First-principles data

According to AM05, LaGaSe2 (Pmn21) has a conduction-band effective mass of 0.53 mₑ.

At the r2SCAN+D3(BJ) level, S (Cmcm) shows a volume per atom of 24 Å³/atom. Experiment gives S (Fddd) a volume of 25.52 Å³/atom (diffraction).

According to BEEF-vdW, PbCdSSe (P63mc) has a volume per atom of 34 Å³/atom.

At the vdW-DF3-opt1 level, PtSnS2SeTe (No. 8) shows a volume per atom of 23 Å³/atom.

At the PBEsol level, TiZrCl4F2 (No. 139) shows a polycrystalline Poisson's ratio ν (Hill average) of 0.288, a longitudinal wave velocity of the polycrystalline aggregate of 5.884 km/s, an isotropic aggregate VS of 3.210 km/s and a Debye temperature from elastic constants of 369.1 K.

According to r2SCAN, Cu2Zn3Y (No. 65) has a volume per atom of 16 Å³/atom.

At the r2SCAN level, Co2NiGe2 (R3m) shows a frequency of the lowest Γ-point optical mode (negative values denote imaginary frequencies) of 127.5 1/cm.

At the r2SCAN level, ScAgSSe (Cm) (-1% biaxial strain in the (010) plane) shows a volume per atom of 21 Å³/atom.

According to r2SCAN, CoSn2 (I4/mcm) (-1.5% uniaxial strain along [110]) (remark: without LO-TO splitting) has a highest optical phonon frequency at Γ of 228 1/cm.

At the HISS level, VF2Cl2 (No. 13) shows a theoretical Eg of 3.3 eV.

According to PBEsol, MgCaLi2Br4Cl2 (No. 1) has a conduction-band effective mass of 0.35 mₑ.

At the PET-MAD-S 1.6 (machine-learned potential) level, CuZnAs (P63mc) shows a bulk elastic modulus of 79 GPa.

According to HISS, CaSr2 (No. 166) has a density of states N(E) averaged over approximately EF ± 0.2 eV of 1.024 states/eV per atom and a mean Fermi velocity ⟨vF⟩ of 4.178 10⁵ m/s.

At the HSE06 level, AcRbSeTe (No. 160) shows a theoretical minimum direct band gap of 3.147 eV.

At the HSE06 level, Mo3Se2Te4 (No. 156) shows a theoretical minimum direct band gap of 0.667 eV.

At the LDA level, Nb3AsN (No. 221) shows a volume per atom of 14 Å³/atom.